[PBE+D3] ZnTm (Pm-3m): bulk modulus K = 71 GPa; vs experimental value: bulk modulus = 70.7 GPa (300 K)
[B3LYP] GaGd4SbS9 (Aea2): calculated minimum direct band gap = 3.55 eV; vs experimental value: band gap = 2.41 eV (orthorhombic)
[DFT-HSE06] hcp yttrium (P6_3/mmc): a-axis lattice constant = 3.650 Å, c-axis lattice parameter = 5.886 Å; vs experimental value: a = 3.645, c = 5.731 Å (α, hcp, 298 K)
[BLYP] ε-iron monosilicide (remark: without LO-TO splitting): highest-frequency Γ mode without LO–TO splitting = 432 cm-1; vs experimental value: highest zone-centre phonon = 436 cm⁻¹ (cubic B20, Raman scattering)
[DFT-PBEsol] eta-Sn4Au (Ccce): a-axis lattice constant = 6.538 Å, unit-cell edge length b = 11.707 Å, c-axis lattice parameter = 6.504 Å; vs experimental value: a = 6.547, b = 11.757, c = 6.496 Å (X-ray diffraction, on the paper's own axes)
[RPBE] Ho-211 (CuHo2BaO5): a-axis lattice constant = 12.306 Å, unit-cell edge length b = 5.731 Å, c-axis lattice parameter = 7.313 Å; vs experimental value: a = 12.182, b = 5.663, c = 7.134 Å (diffraction, on the paper's own axes)
[DFT-PBEsol] chromium(III) oxychloride (Pmmn): bulk modulus K = 26 GPa; vs experimental value: bulk modulus = 29 GPa (orthorhombic FeOCl-type layered ambient phase, single crystal, single-crystal x-ray diffraction in diamond anvil cell)
[revPBE+D3] strontium hydroxide (Pnma): atomic volume = 11.7 A^3/atom
[PBE+D3] A15 AlMo3 (Pm-3n): a-axis lattice constant = 4.915 Å; vs experimental value: a = 4.95 Å (A15)
[BEEF-vdW] TmPt3 (Pm-3m): E_f = -1.07 eV atom⁻¹; vs experimental value: formation enthalpy = -364.4 kJ/mol, or -0.9442 eV/atom (powder, direct synthesis calorimetry)
[vdW-DF3-opt2] boron subphosphide (R-3m): longitudinal elastic wave velocity = 13.2 km/s, speed of sound (shear) = 8.54 km/s, Debye characteristic temperature = 1356 K; vs experimental value: Debye temperature = 1160 K (boron carbide type, from elastic constants, sound velocities)
[HSE06, Reuss's bound, as under hydrostatic pressure] calcite calcium carbonate (R-3c): bulk modulus K = 75 GPa; vs experimental value: bulk modulus = 69 GPa (calcite, 298 K)